Simulation summary

hexagonal Na3Sb [P63/mmc], on the r2SCAN+rVV10 structure by r²SCANh -> computed E_g 1.37 eV; vs experiment: band gap 1.1 eV (α)
CoPdO2 delafossite by LDA, Reuss's bound, as under hydrostatic pressure -> bulk modulus B 249 GPa; vs experiment: bulk modulus 224 GPa (delafossite, 3rd-order Birch-Murnaghan fit, high-pressure XRD)
zinc-blende ZnTe by B3LYP (remark: without LO-TO splitting) -> ω_max(Γ) 161 cm^-1; vs experiment: highest zone-centre phonon 176.8 cm⁻¹ (inelastic neutron scattering at room temperature)
yellow-phase CsPbI3 by DFT (LDA) -> computed E_g 2.28 eV
Si2ON2 [Cmc21] by vdW-DF-cx -> computed E_g 5.09 eV
alpha-Na2B4O7 [P-1] by DFT-HSE06 -> unit cell dimension a 6.557 Å, lattice parameter b 8.688 Å, c 10.548 Å, lattice angle α 93.25 deg, angle between the a and c axes 94.42 deg, angle between the a and b axes 90.79 deg
orthoferrite SmFeO3 by DFT-r2SCAN (remark: in its own antiferromagnetic order; 4f moments left out) -> magnetization M 0.00 μ_B/atom; vs experiment: saturation moment per atom 0.0082 μB (orthoferrite, in a saturating field, weak ferromagnetic moment of canted antiferromagnet)
X2 phase Y2SiO5 by DFT-PBEsol -> high-frequency dielectric constant ε_∞ 3.57; vs experiment: electronic permittivity 3.12 (middle principal value, infrared generalized ellipsometry)
kesterite Cu2ZnGeS4 [I-4, no. 82] by HSE06+D3 -> unit cell dimension a 5.278 Å, c 10.420 Å; vs experiment: a = 5.342, c = 10.51 Å (X-ray diffraction)
perovskite KTaO3 by DFT-HSE06 (remark: without LO-TO splitting) -> ω_max(Γ) 528 cm^-1; vs experiment: highest zone-centre phonon 838 cm⁻¹ (cubic perovskite, 295 K, infrared reflectance)
cubic BaTiO3 by PBE0 -> bulk modulus B 187 GPa; vs experiment: bulk modulus 200 GPa (cubic perovskite)
Ba5In4Te4S7 [Imm2, no. 44] by optB86b-vdW -> ΔE_f -1.38 eV per atom
GdPd [Cmcm, no. 63] by HSEsol -> Gd spin moment 7.11 μ_B
θ-Fe4Al13 [C2/m] by vdW-DF3-opt2 -> magnetization M 0.00 μ_B/atom
antifluorite Mg2Si by vdW-DF3-opt2 -> atomic volume 21.2 Å³ per atom; vs experiment: volume 21.34 Å³/atom (diffraction)
WOCl4 [I4, no. 79] by B3LYP (remark: it relaxed far from the starting structure) -> computed E_g 3.39 eV
fluorite TbO2 [Fm-3m], 4f electrons in the valence by HSEsol -> computed E_g 2.70 eV; vs experiment: optical gap 2.0 eV (for charge transfer from O 2p to Tb 4f, at an unstated temperature, by diffuse reflectance)
Re2O7 [P212121] by DFT-PBE (remark: it relaxed far from the starting structure) -> computed minimum direct band gap 2.87 eV
neodymium orthoferrite (NdFeO3) by HSEsol (remark: in its own antiferromagnetic order; 4f moments left out) -> magnetization M 0.00 μ_B/atom
Nd3Ga3Ge2O10S3 [P-62c, no. 190] by AM05 -> atomic volume 15.2 Å³ per atom
karrooite (MgTi2O5) by vdW-DF-cx -> atomic volume 11.4 Å³ per atom; vs experiment: volume 11.37 Å³/atom (diffraction)
H-phase Ti2CS by PBE+D3 -> bulk modulus B 195 GPa; vs experiment: bulk modulus 140 GPa (hexagonal MAX phase, polycrystal, 298 K, sound velocities)
CdCl2-type NiCl2 [R-3m, no. 166] by r²SCAN-L -> computed minimum direct band gap 2.25 eV; vs experiment: band gap 4.7 eV
PrFe4P12 [Im-3, no. 204] by PBEsol, at 300 K with vibrations, on the crystal relaxed again in that -> atomic volume 13.8 Å³ per atom; vs experiment: volume 14.03 Å³/atom (diffraction)